Computed values

Compound  Symmetry  Case  expt.  Method  Remark  Result
Hf2IrAl3  R-3m  -  -  r2SCAN, with independent particles  -  extinction coefficient k of the film at 193 nm 2.14; film n at 193 nm 1.93; thickness for OD 3 at 193 nm 49 nm
TiOSe  I4/m  (130) slab  -  r2SCAN+rVV10  -  work function φ 5.44 eV
NaBaInTe2  P3m1  -  -  r2SCAN+rVV10  -  magnetic moment per atom 0.00 μB per atom
Si6As8Se3  P31m  -  -  r2SCAN+D4  -  elastic shear modulus 20 GPa; modulus of elasticity 48 GPa
BaMgNi2O6  R-3  (0001) surface, no spin  -  DFT-r2SCAN  -  surface energy σ 1.06 J m-2
Mn5Pt7  Pmmm  (001) slab  -  DFT-r2SCAN  -  surface energy σ 1.93 J m-2
AgAlO2  R-3m  temperature: 300  -  Boltzmann equation in PET-MAD, on a structure that the potential relaxed and DFT didn't  -  ratio of coherences' conductivity κ_C to total lattice thermal conductivity at room temperature (Boltzmann equation, machine-learned force field) 0.35 %; fractional four-phonon scattering rate Γ_4/Γ_tot of heat-carrying phonons at room temperature from the Boltzmann transport equation (BTE) using an ML interatomic potential 10.3 %; phonon MFP at 50% of cumulative κ_L at room temperature from the Boltzmann transport equation with an MLIP 47.9 nm; a-axis lattice thermal conductivity at room temperature (BTE, machine-learned potential) 47.65 W/m-K; lattice thermal conductivity κ_b at room temperature from BTE calculations with an ML potential 47.65 W/m-K; κ_L,c(300 K) from MLIP + phonon BTE 39.41 W/m-K
Ti2InP  P-6m2  -  -  DFT-r2SCAN  -  mean atomic volume 18.4 Å³ per atom
Cs2PbGe  I41cd  -  -  DFT-HSE06  -  calculated min. direct gap 1.10 eV; calculated electronic band gap E_g with SOC included 1.03 eV
LaGeAsO6  P-6c2  temperature: 300  -  Boltzmann equation in PET-MAD, on a structure that the potential relaxed and DFT didn't  -  ratio of coherences' conductivity κ_C to total lattice thermal conductivity at room temperature (Boltzmann equation, machine-learned force field) 3.43 %; fractional four-phonon scattering rate Γ_4/Γ_tot of heat-carrying phonons at room temperature from the Boltzmann transport equation (BTE) using an ML interatomic potential 4.4 %; phonon MFP at 50% of cumulative κ_L at room temperature from the Boltzmann transport equation with an MLIP 32.7 nm; a-axis lattice thermal conductivity at room temperature (BTE, machine-learned potential) 12.62 W/m-K; lattice thermal conductivity κ_b at room temperature from BTE calculations with an ML potential 12.62 W/m-K; κ_L,c(300 K) from MLIP + phonon BTE 9.41 W/m-K
c-BN  -  (110) slab  -  r2SCAN+rVV10  -  surface energy σ 3.32 J m-2
MgMnTeO6  P312  -  -  DFT-HSE06  -  formation energy per atom -1.64 eV/atom
ThTe2  R-3m  -  -  HSE06+D3  -  calculated min. direct gap 1.97 eV; ρ_calc 7.21 g/cm3
BiAl2Te4  P4/nnc  -  -  DFT-r2SCAN  without LO-TO splitting  highest optical phonon frequency at Γ 368 cm^-1
KNaTaWO6  P4/mmm  -  -  DFT-r2SCAN  -  ρ_calc 7.14 g/cm3; energy relative to competing phases 13 meV/atom; energy of cohesion 6.09 eV/atom; total density of states (TDOS) at E_F 0.09 per eV per atom
La3Sc5O12  Ia-3d  -  -  DFT-HSE06  -  magnetic moment per atom 0.00 μB per atom
MgNiO2  I41/amd  temperature: 300, grain: 20, mass of: Mg, mass: 58.7  -  Boltzmann equation in r2SCAN+U, with Mg's mass set to 58.7  without scattering by spins  κ_lat,b(300 K) from r²SCAN+U BTE calculations with the mass of one atomic species changed 39.04 W/m-K; c-axis lattice thermal conductivity at room temperature from the Boltzmann transport equation in r2SCAN+U with the atomic mass of one element modified 37.67 W/m-K; orientation-averaged lattice thermal conductivity κ_lat with boundary scattering in 20 nm grains and a modified mass for one element (r²SCAN+U, BTE, T = 300 K) 7.66 W/m-K
Dy4Mg2ZrGeO12  P-1  -  -  DFT-r2SCAN  -  bulk modulus K 171 GPa
RbAl3GeSb2  Ama2  -  -  DFT-HSE06  -  calculated min. direct gap 0.57 eV; calculated electronic band gap E_g with SOC included 0.26 eV; ρ_calc 3.83 g/cm3; energy relative to competing phases 33 meV/atom
InI3  P-3  temperature: 300  -  Boltzmann equation in r2SCAN  -  BTE-calculated mean phonon thermal conductivity κ_ph at room temperature using the r²SCAN functional 0.43 W/m-K; minimum principal component of κ_ph(300 K) from the BTE at the r²SCAN level 0.39 W/m-K; highest-to-lowest directional ratio of lattice thermal conductivity κ_l at room temperature obtained by solving the BTE with r2SCAN force constants 1.16; mean phonon Γ/ω (r2SCAN, 300 K) 5.6 %; wave-like tunneling fraction of the lattice thermal conductivity at room temperature calculated with r2SCAN 43 %
cubic Gd2Ge2O7  -  -  -  r2SCAN, with HSE06's ε∞  -  ω_max(Γ) with LO–TO splitting 725 cm^-1
Ti3N5  P4/mmm  -  -  DFT-r2SCAN  -  ρ_calc 4.24 g/cm3; energy relative to competing phases 132 meV/atom; energy of cohesion 6.11 eV/atom; total density of states (TDOS) at E_F 0.43 per eV per atom
V3N  C2221  -  -  DFT-r2SCAN  -  magnetic moment per atom 0.00 μB per atom
LuOF  F-43m  -  -  DD-r2SCANH with spin-orbit coupling  -  calculated band gap E_g 8.71 eV
Mg4PdPt  I422  spin-orbit: if heavy  -  the bands' velocities (r2SCAN, with PBEsol's spin-orbit correction)  -  unscreened plasma frequency ω_p from the r²SCAN functional 3.54 eV
Zr2Ti6Tc  P-31m  -  -  DFT-r2SCAN  -  formation energy per atom 0.00 eV/atom
MgIn  I41/a  -  MgIn (P4/mmm): volume 23.03 Å³/atom (diffraction)  DFT-r2SCAN  -  mean atomic volume 24.0 Å³ per atom
rhombohedral perovskite RbGeI3  -  -  -  r2SCAN+rVV10  -  formation energy per atom -0.86 eV/atom
(SF3)(BF4)  P63mc  -  -  HSE06+D3  -  calculated min. direct gap 7.96 eV; ρ_calc 1.97 g/cm3; energy relative to competing phases 9 meV/atom
AlRhSe3  R3m  start: r²SCAN  -  GW (G0W0@r2SCAN)  -  calculated band gap E_g 1.47 eV
LiLaY2  R-3m  -  -  DFT-r2SCAN  -  magnetic moment per atom 0.07 μB per atom
InGeTe  R-3m  -  -  r2SCAN+rVV10  -  bulk modulus K 29 GPa